Simulation summary

Calculations on Nb₄N₅ (niobium nitride) (I4/m) with DFT-r2SCAN yield a volume of 11.2 Å³ per atom. In experiments on it, the volume is 11.28 Å³/atom (diffraction).
Calculations on tetradymite (Bi2Te2S) (R-3m) with optB86b-vdW yield a volume of 31.7 Å³ per atom. Experiment gives it a volume of 32.48 Å³/atom (diffraction).
Calculations on TaNbTc2 (Fm-3m) with DFT-r2SCAN yield a bulk modulus of 262 GPa.
Calculations on the (112̄) face of TaV₅C₄ (tantalum vanadium carbide) (C2/m) with the study of adsorption in HSE06+D4 (starting from r²SCAN's structures) yield an E_ads(O) from HSE06+D4 of -2.55 eV.
With r²SCAN, averaged at 300 K, over all directions, we obtain for Au₂SnO₃ (gold tin oxide) (P2₁2₁2₁) a ⟨mh*⟩ of 0.93 m₀.
Calculations on NaSmSe₂ (sodium samarium selenide) (R3̄m) with r²SCAN+rVV10 (remark: 4f moments left out) yield a net spin moment of 0.00 μB/atom.
Calculations on antimony on the tellurium site in HgBeTe₂ (mercury beryllium telluride) (I4̄2d) with r²SCAN+rVV10, against HSE06's band edges yield a depth of the defect's deepest level from the nearer band edge of 0.13 eV, an EC − ED of 1.78 eV and an acceptor ionization energy of 0.13 eV.
With DFT-r2SCAN, we obtain for the (100) surface of PbO2 (Pnma) a surface formation energy of 0.64 J/m².